Calculated properties

Compound & Space group & Case & Method & Remark & Result & observed \\
\hline
orthorhombic LaZr$_2$TiN$_5$ (lanthanum zirconium titanium nitride) & #62 & - & r2SCAN meta-GGA & - & mass density 6.42 g/cm³; cohesion energy 6.65 eV/atom & - \\
monoclinic Ba$_3$RuO$_5$ (barium ruthenium oxide) & #11 & - & r2SCAN meta-GGA & - & average volume per atom 16.7 A^3/atom & - \\
rhombohedral Sb$_2$Se$_3$ & #166 & - & G0W0 with spin-orbit coupling & - & theoretical band gap E$_g$ 0.21 eV & Sb2Se3 (orthorhombic, Pnma): band gap 1.2 eV \\
monoclinic Sc$_2$RhSi$_2$ (scandium rhodium silicide) & #12 & - & the RPA on formation and cohesion (on r2SCAN's orbitals) & - & ACFDT-RPA formation energy -0.96 eV/atom; E$_{coh}$ (RPA) 5.45 eV/atom & - \\
MnVN & P4/nmm & - & r2SCAN meta-GGA & - & mass density 6.46 g/cm³; cohesion energy 5.07 eV/atom; total density of states (TDOS) at E$_F$ 0.37 per eV per atom & - \\
monoclinic VRu$_2$O$_4$F$_2$ & #7 & - & r2SCAN+U & - & average volume per atom 10.9 A^3/atom & - \\
orthorhombic Ti$_2$LaSrO$_5$F & #26 & - & r2SCAN meta-GGA & - & mass density 5.55 g/cm³; ΔE vs. competing phases 92 meV atom⁻¹; cohesion energy 6.48 eV/atom; total density of states (TDOS) at E$_F$ 0.10 per eV per atom & - \\
Sr4HfTiO8 & P4/mbm & - & r2SCAN meta-GGA & - & mass density 5.82 g/cm³; ΔE vs. competing phases 16 meV atom⁻¹; cohesion energy 6.31 eV/atom & - \\
monoclinic ReYNSeF$_2$ & #12 & - & r2SCAN+rVV10 & - & net spin moment 0.00 μB/atom & - \\
monoclinic Sc$_4$Se$_5$ (scandium selenide) & #12 & - & r2SCAN+rVV10 & - & formation energy per atom -1.94 eV/atom & - \\
orthorhombic MgGa$_2$TiO$_6$ (magnesium gallium titanium oxide) & #74 & - & r2SCAN meta-GGA & - & formation energy per atom -2.61 eV/atom & - \\
Co3Ru & P-6m2 & - & r2SCAN meta-GGA & - & average volume per atom 11.6 A^3/atom & - \\
rhombohedral CrRu$_4$ intermetallic & #166 & - & r2SCAN meta-GGA & - & shear modulus μ 155 GPa; Young's modulus 389 GPa & - \\
rhombohedral CdC$_2$Br$_2$ & #166 & - & r2SCAN+D4 & - & shear modulus μ 23 GPa; Young's modulus 57 GPa & - \\
trigonal Ti$_9$C$_2$O$_4$ & #165 & - & r2SCAN meta-GGA & - & bulk elastic modulus 213 GPa & - \\
tetragonal Ag$_2$CuVTe$_4$ (silver copper vanadium telluride) & #111 & - & r2SCAN+rVV10 & the crystal is unstable & energy released on O$_2$ uptake 7.84 eV per molecule & - \\
LuAl3O6 & P4/nmm & - & r2SCAN meta-GGA & - & average volume per atom 11.9 A^3/atom & - \\
NbN & P-62m & (11-21) surface & GGA-PBEsol & - & surface formation energy 2.81 J m⁻² & - \\
hexagonal LaRh$_3$B$_2$ (lanthanum rhodium boride) & #191 & - & r2SCAN meta-GGA & - & average volume per atom 13.6 A^3/atom & volume 13.63 Å³/atom (diffraction) \\
rhombohedral BC$_3$N & #160 & - & r2SCAN meta-GGA & - & average volume per atom 9.2 A^3/atom & - \\
(20-21) hexagonal Be$_2$Sc$_2$C$_2$S surface & #194 & - & r2SCAN meta-GGA & may be polar & surface formation energy 1.43 J m⁻² & - \\
tetragonal CuCaLiGeSe$_4$ & #82 & - & r2SCAN meta-GGA & - & bulk elastic modulus 29 GPa & - \\
hexagonal MoTe (molybdenum telluride) & #176 & NSP calculation & r2SCAN+rVV10 & - & formation energy per atom -0.24 eV/atom & - \\
MoMn & Fd-3m & (331) surface & r2SCAN meta-GGA & - & surface formation energy 2.66 J m⁻² & - \\
orthorhombic MnFeF$_5$ (manganese iron fluoride) & #62 & - & r2SCAN+U & - & net spin moment 0.00 μB/atom & - \\
trigonal MnTiTe$_2$ (manganese titanium telluride) & #164 & - & r2SCAN+rVV10 & - & maximum magnetic moment on an individual atom 4.23 Bohr magnetons; J$_s$ 0.00 T; modulus of the electron spin polarization P(E$_F$) 0.00 %; energy gain of the FM state over the most stable alternative spin configuration -30 meV per magnetic atom & - \\
rhombohedral Ag$_2$Bi$_4$Se$_7$ (silver bismuth selenide) & #166 & - & r2SCAN+rVV10 & - & mass density 7.79 g/cm³; ΔE vs. competing phases 39 meV atom⁻¹; cohesion energy 3.06 eV/atom; total density of states (TDOS) at E$_F$ 0.05 per eV per atom & - \\
monoclinic YGe$_3$N$_5$ & #14 & - & r2SCAN meta-GGA & - & average volume per atom 13.4 A^3/atom & - \\
triclinic TaVS$_6$ (tantalum vanadium sulfide) & #2 & - & r2SCAN meta-GGA & - & bulk elastic modulus 33 GPa & - \\
monoclinic Lu$_2$MoO$_5$ (lutetium molybdenum oxide) & #12 & - & r2SCAN meta-GGA & - & average volume per atom 12.6 A^3/atom & - \\
monoclinic ordered Sn$_{0.5}$Ge$_{0.5}$ & #11 & - & r2SCAN meta-GGA & - & formation energy per atom 0.05 eV/atom & - \\
rhombohedral Sb$_4$Te$_2$S & #166 & - & vdW-DF3-opt2 & - & mass density 6.12 g/cm³; ΔE vs. competing phases 10 meV atom⁻¹; total density of states (TDOS) at E$_F$ 0.02 per eV per atom & - \\